Formula; Symmetry; System; Functional; Remark; Result; experiment
body-centered cubic metallic lithium; -; -; MACE-MPA-0 (machine-learned potential); -; "G_VRH 8.56 GPa; Young's modulus (Voigt–Reuss–Hill average) 22.01 GPa; single-crystal elastic constant C11 21.86 GPa; single-crystal elastic constant C12 14.66 GPa; single-crystal elastic constant C44 15.10 GPa; isotropic Poisson ratio (VRH) 0.285"; shear modulus = 2.83 GPa (acoustic pulse-echo), Young's modulus = 11.7 GPa (bcc), C11 = 13.5 GPa (cubic, single crystal, 298 K, adiabatic), C12 = 11.3 GPa (single crystal, 298 K), C44 = 8.78 GPa (bcc, single crystal, 298 K), Poisson's ratio = 0.36 (bcc, 298 K)
MnFeCo2Ni4; Pmm2; -; PBE; -; "near-Fermi-level density of states (DOS, window half-width ≈ 0.2 eV) 0.964 states/eV per atom; DOS spin polarization near E_F -29.72 %; largest on-site spin moment 3.063 μB"; -
Hf3PtS8; P2/m; -; WC; doubtful: it includes the strain energy of another functional's geometry; formation enthalpy -1.4 eV atom⁻¹; -
BaPd2P2; P4/mmm; -; PBE; -; cell volume per atom 21 Å3/atom; -
CuIn4; I4/mmm; uniaxial strain ∥ [001]: +3%; PBE; -; cell volume per atom 24 Å3/atom; -
MgZn2Te3; P3m1; -; PBE; -; formation enthalpy -0.6 eV atom⁻¹; -
Pt3S2Se4; P-3m1; +1.5% axial strain along [11-20] at fixed cross-section; PBE+D3(BJ); -; "mean distance to the closest neighbouring atom 2.476 Å; shortest Pt–neighbor distance in the first coordination shell 2.436 Å; d_max from Pt to its first coordination shell 2.523 Å"; -
NbTiO4; P21/c; -; PBEsol; -; "near-Fermi-level density of states (DOS, window half-width ≈ 0.4 eV) 0.511 states/eV per atom; DOS spin polarization near E_F 4.89 %; largest on-site spin moment 0.046 μB; relative total energy (P4/mmm phase taken as zero) -165.1 meV atom⁻¹"; -
CoRu3Si8; Pmmm; -; MACE-MPA-0 (machine-learned potential); doubtful: it relaxed to a cell whose proportions differ from the given one's by over 8%; "G_VRH 55.60 GPa; Young's modulus (Voigt–Reuss–Hill average) 150.8 GPa; isotropic Poisson ratio (VRH) 0.356; polycrystalline P-wave velocity 6.640 km/s; transverse elastic wave velocity in the polycrystal 3.139 km/s; elastic-constant Debye temperature T_D 432.3 K"; -
TaV5N6; P-6m2; -; PET-OMat-S (machine-learned potential); -; "G_VRH 243.9 GPa; Young's modulus (Voigt–Reuss–Hill average) 592.1 GPa; single-crystal elastic constant C11 665.3 GPa; single-crystal elastic constant C12 161.6 GPa; single-crystal elastic constant C13 157.0 GPa; single-crystal elastic constant C33 835.0 GPa"; -
In4Sb3P; P-43m; -; PBEsol; -; formation enthalpy -0.1 eV atom⁻¹; -
Cd4HgSe5; P3m1; +2.4% biaxial strain parallel to (0001); Stillinger-Weber (force field); -; cell volume per atom 29 Å3/atom; -